Compound  Space group  Functional  Volume per atom [Å³/atom]  measured
Cs2NiVF6  Fm-3m  r²SCAN  15.1  -
tetragonal LiAgIn2Se4  #82  r2SCAN+rVV10  26.7  -
tetragonal RbGaBr4  #88  r2SCAN+rVV10  34.8  -
β-GaO(OH)  Pmn21  r2SCAN+D4  7.8  GaO(OH) (Pnma): volume = 8.19 Å³/atom (diffraction)
rhombohedral Eu2NI  #166  r²SCAN  24.8  -
orthorhombic CaIrIn2  #63  r²SCAN  22.4  -
Li3PSe4  P-43m  HSEsol  30.4  -
hexagonal NaHg2O2I  #180  GGA-PBE  22.9  volume = 21.50 Å³/atom (diffraction)